Computed values

| formula | space group | system | theory | remark | result | measured |
|---|---|---|---|---|---|---|
| TlGeSbBr6 | P312 | neutral Br interstitial, 27-atom cell, from the pure elements | PET-OMat-S (machine-learned potential) | - | ΔE_f 0.5 eV | - |
| SnGeSSe3 | Cm | sheet, 1 layer | rVV10 | - | enthalpy of formation -0.1 eV atom⁻¹ | - |
| CdZn2HgTe4 | I-4, No. 82 | - | HSE | - | computed energy gap 1.3 eV | - |
| A15 Fe | - | neutral vacancy (12-fold site), 32-atom cell | PBEsol+DMFT | - | maximum dynamically screened moment of a d shell in the paramagnetic state 1.992 μ_B; largest instantaneous d-shell magnetic moment 2.488 μ_B | - |
| KTaN2 | I-42d, No. 122 | neutral Ta vacancy, 32-atom cell, from the pure elements | MACE-MPA-0 (machine-learned potential) | - | ΔE_f 13.1 eV | - |
| TaSi2 | P3212 | Ti substituting for Si, 1 in 18 | r2SCAN+SOC | - | DOS within ~0.4 eV of E_F 0.309 states/eV per atom | - |
| GaAlSb2 | C222, No. 21 | neutral Sb vacancy (site 2 of 2), 24-atom cell | r²SCAN | - | mean outward displacement of first-shell atoms from the defect site -0.243 Å; maximum atomic displacement in the host lattice 0.848 Å | - |
| MnFeSi | P3m1, No. 156 | neutral Si-on-Mn antisite (14-fold site), 36-atom cell, from the pure elements | MS1 | not the ground state; doubtful: it includes the strain energy of another functional's geometry | ΔE_f 0.3 eV | - |
| Ti2MoNi | P4/mmm | (110) surface, 4.4 Å film | EAM (force field) | - | surface energy γ 1.7 J m⁻² | - |
| Ca4NAsTe | Cmcm | S substituting for As, 1 in 4 | HSE | - | substitution energy -0.1 eV | - |
| Ti2MoCo | P4/mmm | Mn substituting for Co, 1 in 8 | GGA-PBEsol | - | DOS within ~0.4 eV of E_F 0.899 states/eV per atom; net μ_spin per cell 0.000 μ_B; highest spin magnetic moment among all atomic sites 0.000 μ_B | - |
| FeTi2O5(001) surface | Cmcm, No. 63 | 5.0 Å film | HSE | - | mean nearest-neighbour distance 1.806 Å; slab thickness d between the centres of the outermost atoms 4.169 Å; minimum nearest-neighbour distance 1.669 Å | - |
| USbTe | P4/nmm, No. 129 | Bi replacing Te, 1 in 8 | r²SCAN | - | DOS within ~0.4 eV of E_F 0.969 states/eV per atom; spin polarization near the Fermi level 75.16 %; net μ_spin per cell 20.42 μ_B; highest spin magnetic moment among all atomic sites 2.473 μ_B | - |
| MgPb4Se5 | C2/m, No. 12 | neutral Mg-on-Pb antisite (site 1 of 2), 30-atom cell, from the pure elements | GGA-PBEsol | - | ΔE_f -1.3 eV | - |
| Sb2S2Te | R3m, No. 160 | 2D slab, 2 layers | PBEsol+D3(BJ) | doubtful | ionization potential (IP) 4.2 eV | - |
| La6CoTe2 | P31m, No. 157 | neutral La vacancy (14-fold site), 27-atom cell | GGA-PBEsol | - | maximum atomic displacement in the host lattice 0.349 Å | - |
| Zn2Cu2Sn3SiP8 | C2 | - | GGA-PBEsol | - | enthalpy of formation -0.1 eV atom⁻¹ | - |
| HfTi2Al2 | - | (100) film, about 7 Å thick (on the ordered crystal's own axes), with Mg for the outermost Al | GGA-PBEsol | - | electron work function 3.7 eV | - |
| chalcopyrite AgGaTe2 | - | - | r²SCAN | - | V/N 31 Å3/atom | volume = 29.51 Å³/atom (diffraction) |
| Y3ScC2Se2(11-20) surface | P3m1, No. 156 | 3.7 Å film | r2SCAN+D3(BJ)-ATM | - | computed min. direct gap 1.553 eV | - |
| AgAl | C2/m | (100) surface, 4.1 Å film | GGA-PBEsol | - | surface energy γ 1.2 J m⁻² | - |
| Y5Si3 | P63/mcm | Re substituting for Si, 1 in 12 | MACE-MPA-0 (machine-learned potential) | - | substitution energy 2.8 eV | - |
| Pt2Al | I4/mmm, No. 139 | neutral O in an interstitial position, 27-atom cell, Al-rich | GGA-PBEsol | doubtful | ΔE_f 0.4 eV | - |
| Ti4Mn16AlGa3 | P-43m, No. 215 | - | r²SCAN | doubtful: the cells may be in different spin or electronic states, so their differences needn't come from the stated change | crystallographic density D_x 7.318 g/cm³; mean nearest-neighbour distance 2.480 Å; unit-cell edge length a 6.668 Å; mean Al–neighbor distance (16 nearest neighbors) 2.790 Å; mean Ga–neighbor distance (16 nearest neighbors) 2.795 Å | - |